Calculated properties

According to DFT-HSE06, the P2S7(1 0 0) surface (P21/c) (S termination above S, from the bulk band edges) has a VBM depth below vacuum of 6.9 eV. At the DFT-HSE06 level, the scandium(III) telluride(0 0 1) surface (Fddd) (ScTe2 termination above Sc2Te2, from the bulk band edges) shows a VBM depth below vacuum of 5.0 eV. At the DFT-HSE06 level, the orthorhombic silver difluoride(1 0 0) surface (half a layer of F termination above half a layer of Ag, F, half a layer of F and Ag, from the bulk band edges) shows a VBM depth below vacuum of 8.5 eV. At the DFT-HSE06 level, the Mg2V3O8(1 1 0) surface (C2/m) (O termination above O and MgV, from the bulk band edges) shows a VBM depth below vacuum of 7.0 eV. According to DFT-r2SCAN, the cubic perovskite strontium hafnate(1 0 0) surface (HfO2 termination above SrO, from the bulk band edges) has a VBM depth below vacuum of 5.2 eV. At the DFT-r2SCAN level, the SrInTaO5(1 1 0) surface (C2/c) (O termination above SrIn, O and O, from the bulk band edges) shows a VBM depth below vacuum of 6.0 eV. According to DFT-HSE06, the calcium tin oxide(1 2 1) surface (Imma) (2 O termination above O, from the bulk band edges) has a VBM depth below vacuum of 7.6 eV. Measurements on CaSnO3 (Pnma) find an ionisation energy of 8.207 eV (film, 17 nm, in situ UPS). At the DFT-HSE06 level, the lead(II,IV) oxide(1 1 0) surface (Pbam) (O termination above 2 Pb, from the bulk band edges) shows a VBM depth below vacuum of 5.5 eV. At the DFT-r2SCAN level, the tetragonal BTO(1 0 0) surface (P4mm) (BaO termination above TiO2, from the bulk band edges) shows a VBM depth below vacuum of 2.9 eV. At the DFT-HSE06 level, the CsSbS2(0 1 0) surface (P21/c) (S termination above Sb, from the bulk band edges) shows a VBM depth below vacuum of 6.1 eV. At the DFT-r2SCAN level, the gadolinium scandate(1 0 0) surface (Pnma) (2 O termination above GdO, from the bulk band edges) shows a VBM depth below vacuum of 6.4 eV. At the DFT-r2SCAN level, the BeB2C2(0 1 1) surface (Pmmn) (2 C termination above Be, from the bulk band edges) shows a VBM depth below vacuum of 5.3 eV. At the DFT-HSE06 level, the RbMg(CO3)F(0001) surface (P-62m) (MgCO3 termination above RbF, from the bulk band edges) shows a VBM depth below vacuum of 7.2 eV. According to DFT-r2SCAN, the (101) surface of RhSi3P3 (P21) (ending in Si over 2 P, from the bulk band edges) has a VBM depth below vacuum of 5.5 eV. At the r²SCAN+rVV10 level, the (001) surface of GaBr2 (Pnna) (ending in 2 Br over GaBr2, from the bulk band edges) shows a VBM depth below vacuum of 6.9 eV. According to r²SCAN+rVV10, the SbN2F5(0 1 1) surface (Immm) (F termination above F and SbF, from the bulk band edges) has a VBM depth below vacuum of 10.9 eV. At the DFT-r2SCAN level, the (101) surface of orthorhombic Sr2Ge (Pnma) (ending in SrGe over Sr, from the bulk band edges) shows a VBM depth below vacuum of 2.9 eV. According to DFT-r2SCAN, the Rb2NbF6(01-11) surface (P-3m1) (2 F termination above F, from the bulk band edges) has a VBM depth below vacuum of 3.8 eV. At the DFT-HSE06 level, the Zn2Mo3O8(11-20) surface (P63mc) (O termination above half a layer of O and Mo, from the bulk band edges) shows a VBM depth below vacuum of 6.3 eV. As measured, Zn2Mo3O8 (P63mc) has an ionisation energy of 6.3 eV (polycrystalline film, UPS). At the DFT-HSE06 level, the (101) surface of AgMg2InS4 (I-42m) (ending in half a plane of Ag over S, from the bulk band edges) shows a VBM depth below vacuum of 6.7 eV. At the DFT-HSE06 level, the (10-1) surface of AgHgPS4 (Pc) (ending in half a plane of S over S and AgHgP, from the bulk band edges) shows a VBM depth below vacuum of 7.2 eV. According to DFT-HSE06, the ammonium lithium sulfate(0 1 0) surface (Pna21) (H termination above H, NO and 2 H, from the bulk band edges) has a VBM depth below vacuum of 7.2 eV. At the r²SCAN+rVV10 level, the Ba2SiP2(0 1 0) surface (P21/c) (Ba termination above Ba and 2 P, from the bulk band edges) shows a VBM depth below vacuum of 2.3 eV. At the DFT-HSE06 level, the cuprous sulfate(0 1 1) surface (Fddd) (Cu termination above O, from the bulk band edges) shows a VBM depth below vacuum of 6.0 eV. According to DFT-HSE06, the In4Sn3O12(3 1 0) surface (P1) (SnO3 termination above In3Sn2O6, from the bulk band edges) has a VBM depth below vacuum of 7.5 eV. At the r²SCAN+U level, the dittmarite-type KNiPO4·H2O(1 1 0) surface (H (out of KH) termination above O, H, O, K (out of KH) and Ni, from the bulk band edges) shows a VBM depth below vacuum of 6.0 eV. According to DFT-HSE06, the yttrium aluminum monoclinic(0 0 1) surface (P21/c) (O termination above O and Y, from the bulk band edges) has a VBM depth below vacuum of 7.2 eV. According to DFT-HSE06, the ordered Sr0.75Ca0.25CuO2(0 1 0) surface (Pmmm) (Cu4O4 termination above Sr3CaO4, from the bulk band edges) has a VBM depth below vacuum of 6.3 eV. According to DFT-HSE06, the (2 1 0) surface plane of barite (barium sulfate) (O termination above O and BaSO2, from the bulk band edges) has a VBM depth below vacuum of 8.6 eV. According to r²SCAN+rVV10, the BaMg2P2(0001) surface (P-3m1) (half a layer of Ba termination above P, from the bulk band edges) (remark: The ionisation energy lies outside the usual range, so it may be wrong) has a VBM depth below vacuum of 1.6 eV. According to DFT-HSE06, the lithium zinc nitride(1 1 0) surface (F-43m) (LiZnN termination above LiZnN, from the bulk band edges) has a VBM depth below vacuum of 4.2 eV. At the DFT-HSE06 level, the perovskite SmVO3(0 0 1) surface (2 O termination above O, from the bulk band edges) (remark: 4f levels left out) shows a VBM depth below vacuum of 4.8 eV.